Calculated properties

B11 TiAg (space group P4/nmm) / PET-OMat-S (machine-learned potential) / volume: 17.5 Å³/atom; vs experimental value: TiAg (P4/mmm): volume = 17.17 Å³/atom (diffraction)
Pd2GeSb (space group Pmc2_1) / r²SCAN / volume: 18.5 Å³/atom
AgPd2Pt5 (space group Amm2) / GGA-PBEsol / volume: 15.1 Å³/atom
CsSnTe3 (space group P-1) / GGA-PBEsol / volume: 40.8 Å³/atom
D022 VAl3 (space group I4/mmm), -0.8% strain applied along the [100] axis / TM / volume: 14.3 Å³/atom
La2CuGaSb (space group P4/mmm) / MACE-MPA-0 (machine-learned potential) / volume: 28.2 Å³/atom
MoCu6Al (space group P4/mmm) / GGA-PBEsol / volume: 12.4 Å³/atom
In4As2NP (space group Cm) / r²SCAN / volume: 24.1 Å³/atom
ScPbO2Cl (space group I4mm) / HSE / volume: 18.2 Å³/atom
Ca4SSe3 (space group P4/mmm) / PET-OMAD-S (machine-learned potential) / volume: 24.5 Å³/atom
AgInSnTe3Se (space group P1) / rev-vdW-DF2 / volume: 33.8 Å³/atom
Mg2CdI6 (space group C2/m) / r2SCAN+D4 / volume: 35.6 Å³/atom
YSi2TaS8 (space group I-4m2) / r²SCAN / volume: 21.4 Å³/atom
HfIn2Al (space group I-4m2) / OFR2 / volume: 20.0 Å³/atom
V2SiMoC4 (space group P3m1) / HSE / volume: 11.3 Å³/atom
Cd2Zn2STe2Se (space group Pm) / LDA / volume: 26.5 Å³/atom
Mg2Zn3Se3TeS (space group Cm) / GGA-PBEsol / volume: 24.2 Å³/atom
Na2ClBr (space group R-3m) / r²SCAN / volume: 24.0 Å³/atom
β-W, ε_biax = -2.4% in the (110) plane / EAM (force field) / volume: 14.8 Å³/atom; vs experimental value: unstrained W (Pm-3n): volume = 16.42 Å³/atom (diffraction)
In3Al3P2Sb4 (space group P3m1) / PET-OMAD-S (machine-learned potential) / volume: 28.6 Å³/atom
Fe4Pd5 (space group I4/mmm) / HSE (remark: doubtful: it relaxed to a cell whose proportions differ from the given one's by over 8%) / volume: 14.3 Å³/atom
CaMgO2 (space group P4/nmm) / PBEsol+D3(BJ) / volume: 12.4 Å³/atom
Sn2GeSi5 (space group P3m1), ε_biax = +1.6% in the (0001) plane / HSE / volume: 24.5 Å³/atom
RuAl (space group P2_13) / HSE / volume: 13.7 Å³/atom; vs experimental value: RuAl (Pm-3m): volume = 13.39 Å³/atom (diffraction)